Computed values

Crystal	Symmetry	Case	Theory	Remark	Result	experiment
β-lithium aluminide	#227	+1% biaxial strain in the (001) plane	r²SCAN	-	volume 16 Å3/atom	-
BAlP₂	#115	-	HSE06@PBE	-	computed E_g^dir 1.302 eV	-
Cd3SnTe4	P4/mmm	-	GGA-PBE	-	near-Fermi-level density of states (DOS, window half-width ≈ 0.2 eV) 0.286 states/eV per atom	-
gallium arsenide	-	at 0.5 GPa	GGA-PBEsol	-	lattice constant a 5.648 angstrom; ρ_calc 5.332 g/cm^3; average distance from each atom to its closest neighbor 2.446 angstrom; shortest As–neighbor distance in the first coordination shell 2.446 angstrom; distance from arsenic to the furthest atom in its first coordination sphere 2.446 angstrom; change in cell volume -0.677 %	GaAs (F-43m) at ambient pressure: density = 5.32 g/cm³ (semi-insulating); GaAs (zincblende, F-43m) at ambient pressure: a = 5.653 Å (table headed low temperature)
ScYAlN₃	#156	-	PET-MAD-S 1.6 (machine-learned potential)	-	E_form -1.7 eV/atom	-
gold(I) sulfide	#224	+1% biaxial strain in the (001) plane	r²SCAN	-	E_strain 0.302 meV per atom; avg. in-plane stress (+ = tension) 0.202 GPa	-
δ-Ni₂Al₃	-	-	GGA-PBEsol	-	volume 13 Å3/atom	-
alpha-quartz SiO2	P3121	+1% biaxial strain in the (0001) plane	LDA	-	average electron effective mass 0.62 m_e	SiO2 (amorphous): electron mass = 0.5 m_e (film, tunnelling effective mass, thermally grown thin oxide, Fowler-Nordheim tunnelling)
half-Heusler YNiSb	-	-1.5% uniaxial strain along [001]	GGA-PBEsol	-	min. optical phonon freq. at Γ (imag. as negative) 173.6 cm^-1; average lattice thermal conductivity at room temperature 9.930 W/(m K); lattice thermal conductivity κ_⊥ (normal to c) at room temperature 9.515 W/(m K); lattice contribution to the c-axis thermal conductivity at room temperature 10.76 W/(m K); directionally averaged lattice thermal conductivity at room temperature without isotope scattering 10.19 W/(m K)	unstrained YNiSb (F-43m): thermal conductivity = 2.3 W/(m K) (300 K, lattice part)
lithium fluoride	-	+0.5% biaxial strain in the (111) plane	revPBE	-	average electron effective mass 0.89 m_e	-
ZnTe	F-43m	-	LAK	-	hole effective mass (harmonic mean over directions) 0.235 m_e	hole mass = 0.68 m_e (zincblende, 300 K)
SrCd	#221	+1.12% shear strain between [001] and [110]	GGA-PBEsol	-	ρ(300 K) 20 micro-ohm cm	-
cesium auride	#221	-1.2% uniaxial strain along [001]	r²SCAN	doubtful	average electron effective mass 0.24 m_e	-
B1 barium selenide	-	-	GGA-PBEsol	-	hole effective mass (harmonic mean over directions) 0.450 m_e	-
TaCoNiAl	#99	on the lattice of TaRuNiAl	GGA-PBE	-	near-Fermi-level density of states (DOS, window half-width ≈ 0.2 eV) 1.025 states/eV per atom; ⟨v_F⟩ 3.024 10⁵ m/s; spin polarization around the Fermi energy 0.18 %; largest single-site spin moment (m_max) 0.604 Bohr magnetons	-
rocksalt scandium antimonide	-	at 3 GPa	r²SCAN	-	ρ(300 K) 14 micro-ohm cm	-